MgCdZn3S5 (space group R3m, rhombohedral), (0001) in-plane biaxial strain of +1% / r2SCAN / calculated energy gap 2.30 eV
ScAl5N6 (space group P3m1) / optB88-vdW / calculated energy gap 3.00 eV
Lu2RuP (space group Amm2, orthorhombic), in the unit cell of La2RuP / HSEsol / calculated energy gap 0.00 eV
BaSr3Zn4In4 (space group Pm, monoclinic) / HSE06 / calculated energy gap 0.00 eV
Tl2ZrBr5I (space group I4mm), on the lattice of Cs2ZrBr5I / HSE06 / calculated energy gap 3.15 eV
SrIr2B2 (space group Fddd) / r2SCAN+SOC / calculated energy gap 0.00 eV
NbFe2In (space group Fm-3m, cubic), (110) in-plane biaxial strain of +2% / HSE06 / calculated energy gap 1.17 eV
Ti4In3 (space group P6/mmm) / rMS-RPBEl / calculated energy gap 0.00 eV
Ti3S4Se2 (space group Cm, monoclinic) / rVV10 / calculated energy gap 0.00 eV
Ni2CuZn5 (space group I4/mmm, tetragonal) / PBEsol / calculated energy gap 0.00 eV
CsK2ScP2O8 (space group P-3m1, trigonal), uniaxially strained by -1.2% along [11-20] / HSE06 / calculated energy gap 6.27 eV
alpha-quartz SiO2 (space group P3221, trigonal) / HSE06 / calculated energy gap 7.67 eV; vs expt.: band gap = 9.0 eV (quartz, approximate)
Ca4La4IrRu (space group I4/mmm, tetragonal), (001) in-plane biaxial strain of +1% / HSE06 / calculated energy gap 0.00 eV
TaW2Ti (space group Imm2) / optPBE-vdW / calculated energy gap 0.00 eV
SrSeF6 (space group C2/m, monoclinic) / DD-r2SCANH+SOC / calculated energy gap 8.53 eV
SnVSe2Te2 (space group P3m1, trigonal) / HSE06 / calculated energy gap 0.00 eV
Ruddlesden-Popper Sr2TiO4 (space group I4/mmm), +2.25% shear strain between [001] and [110] / PBEsol / calculated energy gap 1.97 eV; vs expt.: unstrained Sr2TiO4 (I4/mmm): band gap = 3.5 eV (powder, UV-Vis against BaSO4)
Ta2Nb2MoP5 (space group P-6m2) / SCAN / calculated energy gap 0.00 eV
chalcopyrite CuGaSe2 (space group I-42d), -0.8% uniaxial strain along [100] / r2SCAN / calculated energy gap 0.58 eV; vs expt.: unstrained CuGaSe2 (chalcopyrite, I-42d): band gap = 1.67 eV (direct)
CdSe (space group P6222, hexagonal) / PBEsol / calculated energy gap 0.00 eV; vs expt.: CdSe (phase not stated): band gap = 1.74 eV (bulk material)
LaYTl2S4 (space group P2/m, monoclinic), (001) in-plane biaxial strain of +1.6% / DSH / calculated energy gap 2.64 eV
CuZnAlSe3 (space group Cm, monoclinic) / HSE06 / calculated energy gap 1.74 eV
CdHgC4N4S4 (space group I-4, tetragonal) / DSH / calculated energy gap 5.18 eV; vs expt.: band gap = 3.27 eV
Zr2O (space group P-3m1, trigonal) / HSE12s / calculated energy gap 0.00 eV
Ti4IrAu (space group P4/mmm, tetragonal), in the unit cell of Ti4IrCu / HSE06 / calculated energy gap 0.00 eV
BaCa2S3 (space group P-3m1, trigonal), in the unit cell of BaSr2S3 / PBE0 / calculated energy gap 3.95 eV
monteponite (CdO) / N12-SX / calculated energy gap 0.88 eV; vs expt.: optical gap = 2.1 eV (mostly optical gaps, may exceed electronic gap)
Pb5S3Se2 (space group C2/m) / GLLB-SC / calculated energy gap 1.08 eV
BeHgSn2As4 (space group I-4, tetragonal) / PBEsol / calculated energy gap 0.00 eV
SrCa3S4 (space group P4/mmm, tetragonal) / LDA / calculated energy gap 2.22 eV
Zr4AgZn (space group P4/mmm, tetragonal), in the unit cell of Ti4AgZn / PBEsol / calculated energy gap 0.00 eV
SnSiC (space group Cm) / HISS+SOC / calculated energy gap 0.00 eV